DFT results

Pb3Ge3Si4 in Cm; PET-MAD-S 1.6 (machine-learned potential); volume: 27 Å³/atom
CoAs in Pnma; PBE; density of states within about 0.4 eV of the Fermi level: 0.580 states/eV per atom; spin polarisation near the Fermi level: 8.57 %; largest spin moment on one atom: 0.258 μB
ordered Sn0.5Si0.5O2 in C2221; PBE+D3(BJ) (remark: doubtful: it relaxed to a cell whose proportions differ from the given one's by over 8%); electron effective mass: 0.49 m_e
ordered GaAs0.5Sb0.5 in P3m1, zinc atom occupying a gallium lattice site (next to 3 As and 1 Sb), 1 in 18; r2SCAN+D3(BJ) (remark: doubtful: it includes the strain energy of another functional's geometry); substitution energy: 0.3 eV
Ta2O5 (010) in Cmmm, 6.6 Å film; PBE; ionization potential: 5.6 eV
Ga2Al3InP4As2 in Cm; PBE+D3(BJ); hole mass (harmonic mean over directions): 0.237 m_e
orthorhombic TiNiSi (010), 5.5 Å film; PBE; mean distance to the nearest neighbour: 2.382 Å; distance between the film's outermost nuclei: 3.949 Å; shortest distance between two atoms: 2.264 Å
ferroelectric LiTaO3 in R3c, neutral lithium vacancy, 40-atom cell, from the pure elements; PBE (remark: doubtful: it includes the strain energy of another functional's geometry); formation energy: 5.0 eV
Ba2TiSnO6 in Fm-3m, neutral barium vacancy, 30-atom cell, from the pure elements; PBE (remark: doubtful: it includes the strain energy of another functional's geometry); formation energy: 8.3 eV
Al3GaN2P2 in P3m1; r2SCAN+D3(BJ)-ATM; volume: 15 Å³/atom
In3Se2S in Cm, 2D sheet, 1 layer; PBE+D3(BJ); cleavage energy: 0.3 J/m2
AlSb in I-4m2; r²SCAN (remark: doubtful: it includes the strain energy of another functional's geometry); formation energy: 0.1 eV/atom [measured: AlSb (F-43m): formation enthalpy = -50.4 kJ/mol]
3C-SiC (110) in F-43m, 12.4 Å film, hydrogen-capped; HSE06@PBE; ionization potential: 5.7 eV
MnO, slab cut parallel to the (001) plane, about 11 Å thick, with Cu for the outermost Mn; PBE; density of states within about 0.2 eV of the Fermi level: 0.401 states/eV per atom; spin polarisation near the Fermi level: 48.39 %
PtNiSi2, slab cut parallel to the (010) plane, about 11 Å thick (on the ordered crystal's own axes); LDA; density of states within about 0.2 eV of the Fermi level: 0.340 states/eV per atom
HfVO4 in P21/c; PBEsol (remark: doubtful); formation energy: -2.9 eV/atom